First-principles data

compound & space group & case & theory & remark & result & measured \\
\hline
β-Si$_{3}$N$_{4}$ & - & (0001) surface, 4.4 Å film & LDA & - & valence band maximum below the vacuum level 6.0 eV & - \\
CuNi3 & Pm-3m & - & r2SCAN & doubtful & DOS within ~0.2 eV of E$_{F}$ 0.881 states/eV per atom; average Fermi velocity 3.555 10⁵ m/s; spin polarization ratio near the Fermi energy -64.21 % & - \\
In2Ga2Se3Te & P3m1 & Si substituting for Ga (site 2 of 2), 1 in 8 & LDA & doubtful & net magnetic moment of the simulation cell (spin only) 0.000 μ_B; maximum local spin moment 0.000 μ_B & - \\
WPdSi & Pnma, No. 62 & - & PBE & - & cell volume per atom 15 Å³ per atom & - \\
Ga$_{2}$AlAs$_{3}$ & Cm, No. 8 & V$_\text{Al}$[0] defect, 30-atom cell, from the pure elements & PBEsol & - & energy of formation 3.5 eV & - \\
Sb4Se3Te3 & Pm & sheet, 1 layer & PBE+D3(BJ) & - & directionally averaged hole effective mass (harmonic mean) 0.447 mₑ & - \\
CoIr & P4/mmm & - & PBEsol & - & magnetic moment per atom 0.5 Bohr magnetons per atom & - \\
YMnAl & P4/nmm, No. 129 & (100) surface, 4.2 Å film & r2SCAN & doubtful: it includes the strain energy of another functional's geometry & surface energy per unit area 1.8 J m-2 & - \\
HfZrS$_{3}$Se & Cm, No. 8 & two-dimensional structure, 1 layer & PBE+D3(BJ) & - & valence band maximum below the vacuum level 6.0 eV & - \\
Cs$_{2}$TeSe$_{4}$ & C2/m, No. 12 & - & PBEsol & doubtful & total (electronic + ionic) dielectric constant 15 & - \\
Rb$_{2}$NiO$_{2}$ & I4/mmm, No. 139 & - & SevenNet-0+D3(BJ) (machine-learned potential) & - & cell volume per atom 22 Å³ per atom & volume 22.82 Å³/atom (diffraction) \\
Hf$_{2}$TiC$_{3}$ & Immm, No. 71 & - & SevenNet-l3i5 (machine-learned potential) & - & formation energy -0.9 eV per atom & - \\
Y4SeSTe4 & Imm2 & (100) surface, 6.7 Å film & MACE-MPA-0 (machine-learned potential) & - & surface energy per unit area 0.6 J m-2 & - \\
ordered Sn$_{0.1}$Ge$_{0.7}$Si$_{0.2}$ & Cm, No. 8 & - & r2SCAN & - & DOS within ~0.4 eV of E$_{F}$ 0.039 states/eV per atom & - \\
LaTiNO$_{2}$ & I2$_{1}$2$_{1}$2$_{1}$, No. 24 & Y$_\text{La}$ defect, 1 in 6 & r2SCAN & - & substitutional energy 0.3 eV & - \\
ZrTiSi2 & Pmn21 & (100) surface, 7.5 Å film & PW91 & - & calculated bandgap energy 0.0 eV & - \\
ZrN & P6$_{3}$/mmc, No. 194 & (10-10) surface, 5.5 Å film & PBEsol & - & DOS within ~0.2 eV of E$_{F}$ 0.467 states/eV per atom & - \\
rutile VO$_{2}$ & P4$_{2}$/mnm, No. 136 & - & PBEsol & - & DOS within ~0.4 eV of E$_{F}$ 0.538 states/eV per atom; spin polarization ratio near the Fermi energy 71.43 %; maximum local spin moment 1.016 μ_B & - \\
Fe$_{8}$Co$_{4}$NiPd$_{3}$ & Pmm2, No. 25 & - & EAM (force field) & - & compression modulus 150 GPa & - \\
HfTaN$_{2}$ & P-6m2, No. 187 & (11-20) surface, 4.5 Å film & PET-OMAD-S (machine-learned potential) & - & surface energy per unit area 2.5 J m-2 & - \\
KHS & P2$_{1}$/m, No. 11 & (110) surface, 9.5 Å film & HSE06 & - & calculated bandgap energy 4.2 eV & - \\
Sb$_{2}$SeTe$_{2}$ & R3m, No. 160 & two-dimensional structure, 2 layers & HSE06@PBE & doubtful & conduction band minimum below the vacuum level 3.9 eV & - \\
Mn & P4$_{1}$32, No. 213 & (001) surface, 5.9 Å film & PBE & doubtful & DOS within ~0.2 eV of E$_{F}$ 1.514 states/eV per atom & - \\
ordered HfS$_{1.5}$Se$_{0.5}$ & Cm, No. 8 & two-dimensional structure, 3 layers & LDA & doubtful & valence band maximum below the vacuum level 6.1 eV & - \\
PdAu$_{3}$ & I4/mmm, No. 139 & (100) surface, 8.1 Å film & LDA (VWN) & - & DOS within ~0.2 eV of E$_{F}$ 0.357 states/eV per atom & - \\
CoCu$_{3}$ & Pm-3m, No. 221 & (111) surface, 6.1 Å film & PBEsol & - & DOS within ~0.2 eV of E$_{F}$ 1.121 states/eV per atom; spin polarization ratio near the Fermi energy -75.02 %; maximum local spin moment 1.374 μ_B & - \\
zinc blende HfC & - & - & LDA & - & calculated minimum vertical band gap 0.213 eV & - \\
AlIn$_{3}$Ga$_{2}$Se$_{4}$S$_{2}$ & Cm, No. 8 & - & PET-OMat-S+D3(BJ) (machine-learned potential) & - & cell volume per atom 26 Å³ per atom & - \\
MgZrInC & P-6m2, No. 187 & O$_\text{C}$ defect, 1 in 8 & LDA & doubtful: the cell isn't fully relaxed & substitutional energy -4.7 eV & - \\
ordered Mg$_{0.5}$Cd$_{0.5}$S & P4/mmm, No. 123 & - & PET-OMat-S (machine-learned potential) & - & cell volume per atom 20 Å³ per atom & - \\
Al$_{3}$P$_{2}$As & P3m1, No. 156 & (11-20) surface, 3.9 Å film & LDA & doubtful: it includes the strain energy of another functional's geometry & surface energy per unit area 0.8 J m-2 & - \\
4H-SnS$_{2}$ & - & two-dimensional structure, 5 layers & revPBE+D3(BJ) & doubtful & conduction band minimum below the vacuum level 5.6 eV & SnS2 (P-3m1): electron affinity 4.16 eV (single crystal, 300 K, slight surface contamination, possible band bending, XPS and IPES) \\